Computed values

Within DFT-PBEsol, tetragonal TiCuAl₄ (I4/mmm) is found to have a bulk modulus of 117 GPa. ZnMnTi2O6 (R3) was studied in r2SCAN+U, an upper bound, where its barrier to reversing the polarisation equals 375.0 meV per atom. Within HSE06 with spin-orbit coupling, Sr3Hf2O7 (Cmc21) is found to have a Rashba coefficient of the conduction edge in HSE06 of 0.36 eV Å, a share of the conduction edge's spins on one axis in HSE06 of 100 %, an overall share of the conduction edge's spins on one axis in HSE06 of 99 %, a valley splitting of the valence edge in HSE06 of 0.000 meV and an excess of the least direct gap over the band gap with spin-orbit coupling in HSE06 of 0.00 eV. Within a model fitted to full electron-phonon transport (PBEsol, on bands fitted to HSE06's, with spin-orbit coupling), trigonal WMoSe₃S (P3m1) (carriers: holes) is found to have a best power factor with holes, as a mean over directions, by a model fitted to full matrix elements of 71 μW/(cm K²). a cubic KTeO₃(1 1 1) slab (Fm-3m) was studied in DFT-r2SCAN, where its ionization potential equals 4.57 eV. Within DFT-r2SCAN, a cubic Ta₃Os(2 2 1) slab (Pm-3n) is found to have a surface energy of 3.25 J/m². Sc2SbSe (Pmmn) was studied in r2SCAN, from the Fermi surface, where its mean plasma frequency equals 3.30 eV. Within r2SCANh, tetragonal In₅SnIrSi₂O₈S (I4) is found to have a calculated least direct gap of 2.23 eV, a calculated band gap with spin-orbit coupling of 2.15 eV, a density of 6.77 g/cm³ and an energy above competing phases of 104 meV/atom. orthorhombic germanium monosulfide was studied in r2SCAN+D4, where its density equals 4.09 g/cm³ and its energy above competing phases equals 16 meV/atom. In experiments on it, the density is 4.24 g/cm³ (orthorhombic). orthorhombic MnPdO₄ (Fdd2) was studied in r2SCAN+U, where its energy of formation equals -1.17 eV per atom. Within DFT-HSE06, tetragonal GaAl₃As₄ (I-42m) is found to have a calculated band gap of 2.09 eV. In the lab, Ga0.25Al0.75As (alloy, F-43m) shows a band gap of 2.0 eV (300 K, indirect, Schottky barrier photoresponse). Within r2SCAN+rVV10, tetragonal Pt₂HfS₄ (I4₁/a) is found to have a density of 9.33 g/cm³, an energy above competing phases of 71 meV/atom and a cohesive energy of 5.46 eV/atom. orthorhombic Na₂NiSi₁₇ (Imma) was studied in DFT-HSE06, where its calculated band gap equals 0.00 eV. rhombohedral tungsten diboride (R-3m) was studied in DFT-r2SCAN, where its net moment equals 0.00 μB per atom. monoclinic Cs₆TlGaSb₄ (Cm) was studied in DFT-r2SCAN, where its energy of formation equals -0.53 eV per atom. The (311) surface of spinel ZnGa2O4 (Fd-3m) was studied in DFT-r2SCAN (remark: may be polar), where its surface energy equals 1.56 J/m². Within optB86b-vdW, cubic thallium fluoride (Fm-3m) is found to have a volume of 21.8 Å³ per atom. In experiments on TlF (Pma2), the volume is 21.63 Å³/atom (diffraction). monoclinic CoAl(BO₃)₂ (P2/c) was studied in r2SCAN+U, where its shear modulus equals 157 GPa and its Young's modulus equals 385 GPa. a cubic Fe₈Co₇Cu(2 1 1) slab (Pm-3m) was studied in DFT-r2SCAN, where its surface energy equals 2.79 J/m². Heusler Co₂MnGe was studied in DFT-r2SCAN, where its bulk modulus equals 212 GPa. Ag5Sb2 (R-3m) was studied in rev-vdW-DF2, where its volume equals 20.2 Å³ per atom. Within r2SCAN+rVV10, cubic Ru₂GaGe (Fm-3m) is found to have a volume of 13.4 Å³ per atom. tetragonal MgInN₂ (I-42d) was studied in G0W0 from r2SCAN, where its narrowing of the bands at the Fermi level by G0W0 from r2SCAN equals 9 %, its occupied bandwidth by G0W0 from r2SCAN equals 5.28 eV and its quasiparticle weight Z at the Fermi level by G0W0 from r2SCAN equals 0.53. Al3CrO6 (R3) (temperature: 300, grain: 20) was studied in Boltzmann equation in r2SCAN+U, where its mean width of the phonons, as a share of their frequency, at 300 K by the Boltzmann equation in r2SCAN+U equals 0.71 % and its share of the lattice thermal conductivity that is tunnelling between modes at 300 K by the Boltzmann equation in r2SCAN+U equals 1.24 %.